Calculated properties

Within DFT (PBE), HfZr2TiO8 (space group P-42m) (-1.5% biaxial strain in the (001) plane) (remark: doubtful) is found to have a directionally averaged hole effective mass (harmonic mean) of 2.622 m_e.
Within DFT-LDA, Sn3SSe5 (space group P3m1) is found to have a directionally averaged hole effective mass (harmonic mean) of 0.563 m_e.
FePt (space group Pm-3m) (on the lattice of FeNi) was studied in DFT (PBE), where its net magnetization equals 1.49 μB/atom. Measurements on unstrained FePt (P4/mmm) find a net moment of 1.7 μB/atom.
Within DFT (PBEsol), VPd3Ni2SiGe2 (space group Pm) is found to have a net magnetization of 0.15 μB/atom.
Nb2WMo (space group Pmm2) was studied in MACE-MPA-0 (machine-learned potential) (remark: without LO-TO splitting), where its highest-frequency Γ mode without LO–TO splitting equals 260 cm^-1.
SrZn2N2 (space group P2/m) (+1.6% uniaxial strain along [100]) was studied in rev-vdW-DF2, where its volume equals 15.1 Å³ per atom.
Within PBE+D3(BJ), NbS2 (space group P-3m1) is found to have a ρ of 4.779 g cm⁻³, a mean nearest-neighbour (NN) spacing of 2.467 Å, a lattice parameter a of 3.318 Å, a c-axis length of 5.723 Å and an average nearest-neighbor distance at the 6-coordinate Nb site of 2.467 Å. Measurements on NbS2 (P-3m1) find a = 3.42, c = 5.938 Å (film, 293 K, synchrotron powder XRD). Measurements on NbS2 (phase not stated) find a density of 4.4 g/cm³.
Li2NbBiO6 (space group R3) (-1.5% biaxial strain in the (0001) plane) was studied in DFT (PBEsol), where its theoretical E_gap equals 1.57 eV.
Co3Fe (space group Pm-3m) (on the lattice of Pt3Fe) was studied in DFT (PBEsol), where its net magnetization equals 2.04 μB/atom.
TiSiO4 (space group I41md) (on the lattice of GeSiO4) was studied in PBEsol+U, where its electron effective mass equals 2.17 m_e.
Within optB88-vdW, TaNbIr2 (space group P4/mmm) (+1.6% biaxial strain in the (001) plane) is found to have a frequency of the lowest Γ-point optical mode (negative values denote imaginary frequencies) of 86.12 cm^-1.
Y2Se2HI (space group Pmm2) was studied in PET-MAD-S 1.6 (machine-learned potential), where its frequency of the lowest Γ-point optical mode (negative values denote imaginary frequencies) equals 33.33 cm^-1.